DFT results

1. TaMo$_2$B$_2$ (P4/mbm, No. 127): r2SCAN volume 12 Å³ per atom
2. rock-salt CsF (Fm-3m): PBE volume 29 Å³ per atom [expt.: volume = 27.11 Å³/atom (diffraction)]
3. CaVH4 (P4/mmm): r2SCAN volume 9 Å³ per atom
4. Li$_2$BaS$_2$ (I4/mmm, No. 139): r2SCAN volume 20 Å³ per atom
5. CsRbPt (Pnma, No. 62): PBE volume 40 Å³ per atom
6. double perovskite Ca$_2$CrWO$_6$: r2SCAN+U volume 11 Å³ per atom
7. Li5Lu2B2 (P-6m2): PBE volume 19 Å³ per atom
8. MnPCl8 (P42/n): PBE volume 39 Å³ per atom